Calculated properties

| Formula | Space group | Theory | Calculated VBM–CBM gap [eV] | measured |
|---|---|---|---|---|
| modified-fluorite RuO$_{2}$ | - | HSE06 | 0.0 | RuO2 (P42/mnm): band gap 0 eV (a metal, no gap) |
| ZrCuIn | P6$_{3}$/mmc, hexagonal | HSE06 | 0.0 | - |